| Compound | Space group | System | Method | Remark | Result | observed |
|---|---|---|---|---|---|---|
| CuAgIn4Sb2Se4 | C222 | - | DFT (PBEsol) | - | reflectance at 589 nm 35.19 %; refractive index at 589 nm 3.568; extinction coefficient at 589 nm 1.074; refractive index at 193 nm 1.218; extinction coefficient at 193 nm 1.956 | - |
| BaAgSn | P4/nmm, tetragonal | (100) surface plane, 7.3 Å slab | hybrid DFT (HSE06) | doubtful: it includes the strain energy of another functional's geometry | surface energy 0.61 J/m² | - |
| BaZn2Si2O7 | Cmcm, orthorhombic | - | DFT (PBEsol) | - | volume 14.0 Å³ per atom | BaZn2Si2O7 (Cmc21): volume 13.93 Å³/atom (diffraction) |
| HfNb2TiO8 | Imm2, orthorhombic | - | MACE-MPA-0 (machine-learned potential) | - | energy of formation -2.99 eV per atom | - |
| Zr5Ru | C2/m, monoclinic | (100) surface plane, 15.4 Å slab | optB88-vdW | doubtful: it includes the strain energy of another functional's geometry | surface energy 1.75 J/m² | - |
| Na2B2Se7 | P-1 | neutral O interstitial, 44-atom cell | hybrid DFT (HSE06) | - | calculated widest gap near the Fermi level 2.522 eV; calculated gap between filled and empty levels 2.522 eV | - |
| Pb3SnSSe3 | Cm, monoclinic | - | r2SCAN+rVV10+SOC | doubtful: it includes the strain energy of another functional's geometry | energy of formation -0.54 eV per atom | - |
| CsSnSb | P6_3mc, hexagonal | Te_Sb center, 1 out of 8 | DFT (PBEsol) | - | substitution energy -0.08 eV | - |
| RbLiWO4 | I-4, tetragonal | - | DFT (PBEsol) | - | lowest optical phonon at the zone centre (negative if imaginary) 65.33 cm⁻¹ | - |
| HfV2Ag2 | Cmcm, orthorhombic | - | hybrid DFT (HSE06) | - | calculated band gap 0.00 eV | - |
| RhNiAl2 | P4/mmm, tetragonal | neutral Rh_Al center (site 1 of 2), relative to the pure elements, supercell of 24 atoms | r2SCAN+rVV10 | - | defect formation energy 1.87 eV | - |
| Sr2Ag2ZrS5 | C2/m, monoclinic | - | optB88-vdW | - | energy of formation -1.57 eV per atom | - |
| LuSi2NbO8 | I-4, tetragonal | neutral v_Lu center, supercell size: 60 atoms | HSE12 | - | calculated widest gap near the Fermi level 2.679 eV; calculated gap between filled and empty levels 0.311 eV; net spin moment of the cell 3 μB; largest spin moment on one atom 0.391 μB | - |
| BaSr3Rh2H10 | Pmm2 | - | DFT (PBEsol) | - | hole mass (harmonic mean over directions) 1.413 m_e; energy of mixing from Sr2RhH5 and Ba2RhH5 in the I4mm structure 7.078 meV/atom | - |
| Ag6Al5 | Cm, monoclinic | Pb_Al center (next to 4 Ag and 8 Al), 1 out of 15 | hybrid DFT (HSE06) | - | density of states within about 0.4 eV of the Fermi level 0.275 states/eV per atom | - |
| BaCoSi2 | Pmmn | - | DFT (PBEsol) | - | density of states within about 0.2 eV of the Fermi level 0.533 states/eV per atom; shear modulus (Hill average) 32.36 GPa; Young's modulus (Hill average) 85.19 GPa; Poisson's ratio (Hill average) 0.316; longitudinal speed of sound in a polycrystal 4.752 km/s; transverse speed of sound in a polycrystal 2.463 km/s | - |